1. As$_{2}$GaIn$_{2}$N in P3m1, no. 156: HSEsol computed energy band gap 0.0 eV
2. Sr6SnGeO2 in Imm2: DFT (PBEsol) mass density 4.809 g cm⁻³, mean nearest-neighbor separation 2.693 angstrom, a-axis length 7.147 angstrom, b lattice parameter 10.10 angstrom, c 7.166 angstrom, mean bond length between the Sn site and its 12 nearest neighbours 3.581 angstrom
3. rock-salt PbSe: GFN1-xTB (tight binding) average volume per atom 26 A^3/atom [measured: volume 28.67 Å³/atom (298 K, diffraction)]
4. WGeSi in Cmcm, +2% biaxial strain in the (010) plane, other dimensions held: r2SCAN meta-GGA mean nearest-neighbor separation 2.625 angstrom, minimum first-shell distance around W 2.657 angstrom, maximum first-shell bond length around tungsten 2.721 angstrom
5. tetragonal S$_{2}$Si, -4.5% strain along [100], no Poisson relaxation: DFT (PBE) E(ε) − E(0) 8.043 meV/atom, σ (uniaxial, tension positive) -2.619 GPa
6. Ge$_{5}$Si$_{5}$Sn$_{2}$ in P3m1, no. 156: GFN1-xTB (tight binding) average volume per atom 25 A^3/atom
7. Sn2GeSiO8 in Imm2, -2.4% biaxial strain in the (001) plane: DFT (PBE) maximum first-shell bond length around silicon 1.917 angstrom, strain perpendicular to the (001) plane 1.512 %
8. AlMoNi$_{2}$ in Fm$\bar{3}$m, no. 225: WC formation energy -0.2 eV/atom